CdZn2S3 [P3m1] / DFT-LDA / VRH shear modulus G 27.91 GPa / Young's modulus (Voigt–Reuss–Hill average) 74.79 GPa / c11 118.5 GPa / c12 55.79 GPa / c13 52.50 GPa
ordered Ge0.75Si0.25 [R3m, rhombohedral], (11-20) plane strained biaxially by -2.4% / Tersoff (force field) / strain energy 15.26 meV/atom / mean biaxial stress (tension positive) -4.823 GPa
IrCoGe2 [P21, monoclinic] / GGA-PBE / lattice constant a 4.834 angstrom / b-axis length 4.830 angstrom / unit-cell edge length c 4.846 angstrom / crystal density 11.64 g/cm3 / average nearest-neighbour interatomic distance 2.374 angstrom / angle between the a and c axes of the conventional cell 90.48 °
ZrGeO4 [I-4m2, tetragonal] / GGA-PBEsol / ΔEf -2.5 eV per atom
NiAs-type PtSb [P63/mmc] / PET-OMAD-S (machine-learned potential) / frequency of the lowest Γ-point optical mode (negative values denote imaginary frequencies) 50.81 cm-1
β-LiAl / SevenNet-l3i5 (machine-learned potential) / ΔEf -0.2 eV per atom; vs expt.: formation enthalpy -13 kcal/mol (298 K)
ordered Sn0.25Si0.75 [P-4m2, tetragonal], uniaxial ε_[110] = +2.25%, ε⊥ = 0 / GGA-PBE / frequency of the lowest Γ-point optical mode (negative values denote imaginary frequencies) 100.5 cm-1
fluorite-type MgF2 / GGA-PBEsol (remark: without LO-TO splitting) / highest-frequency Γ mode without LO–TO splitting 393 cm-1; vs expt.: MgF2 (P42/mnm): highest zone-centre phonon 515 cm⁻¹ (polarized Raman scattering at room temperature)
LiFe6Ge3Si [R3m, rhombohedral] / MACE-MPA-0 (machine-learned potential) / VRH shear modulus G 49.68 GPa / Young's modulus (Voigt–Reuss–Hill average) 130.8 GPa / c11 218.2 GPa / c12 112.5 GPa / c13 56.64 GPa / c33 195.9 GPa
FeCo3 [Cmmm, orthorhombic], +0.75% [001] uniaxial strain / GGA-PBEsol / density of states within about 0.2 eV of the Fermi energy 1.058 states/eV per atom / ⟨vF⟩ 2.929 10⁵ m/s / degree of spin polarisation around EF -57.48 % / highest spin magnetic moment among all atomic sites 2.446 μB / strain energy 0.401 meV/atom / uniaxial normal stress (compression negative) 1.969 GPa
Pb2STe [P4/mmm] / SCAN / V/N 31 Å³ per atom
zinc blende SnC, +0.8% [110] uniaxial strain / HSE06@PBE / computed band gap Eg 1.5 eV